Simulation summary

| crystal | symmetry | case | functional | remark | result | measured |
|---|---|---|---|---|---|---|
| WMoN2 | No. 164 | ε_[0001] = +1%, uniaxial | PBE | - | DOS near EF (about ±0.2 eV) 0.460 states/eV per atom; average Fermi velocity 7.171 10⁵ m/s; strain energy per atom 2.023 meV/atom; longitudinal stress in uniaxial tension (+) or compression (−) 6.644 GPa | - |
| LaCu2 | No. 191 | under 2 GPa | PBE | - | lowest ω_opt(Γ) (< 0 if imaginary) 116.8 cm^-1 | - |
| Cd5S2SeTe2 | R3m | -2.25% uniaxial strain along [0001] | HSE06 | - | calculated electronic band gap 1.0 eV | - |
| InTe | I4/mcm | +3% biaxial strain in the (001) plane | PBEsol | - | average volume per atom 32 Å³/atom | unstrained InTe (Fm-3m): volume = 29.22 Å³/atom (diffraction) |
| Re3B | No. 63 | - | MACE-MPA-0 (machine-learned potential) | - | average volume per atom 13 Å³/atom | volume = 12.21 Å³/atom (diffraction) |
| cubic AlBiO3 | - | under 5 GPa | PBEsol+D3 | doubtful | hole eff. mass (directional harmonic avg.) 1.248 m₀ | - |
| YPbPS | No. 123 | (001) in-plane biaxial strain of -4.5% | PW91 | - | average volume per atom 23 Å³/atom | - |
| A15 V3Ge | - | - | PET-OMAD-S (machine-learned potential) | - | average volume per atom 13 Å³/atom | volume = 13.55 Å³/atom (diffraction) |
| Ba2TiRuO6 | No. 123 | (001) in-plane biaxial strain of -1.5% | PBEsol | doubtful | net magnetic moment μ 0.0 μ_B/atom | - |
| La2TiRuO6 | No. 123 | - | SevenNet-l3i5 (machine-learned potential) | - | average volume per atom 13 Å³/atom | - |
| Ca2ZrTiO6 | No. 99 | - | SevenNet-0 (machine-learned potential) | doubtful: it relaxed to a cell whose proportions differ from the given one's by over 8% | elastic stiffness coefficient c11 181.1 GPa; elastic stiffness coefficient c12 46.11 GPa; elastic stiffness coefficient c13 59.31 GPa; elastic stiffness coefficient c33 48.04 GPa; elastic stiffness coefficient c44 -29.91 GPa | - |
| YAg2 | P6/mmm | - | r²SCAN | - | average volume per atom 22 Å³/atom | - |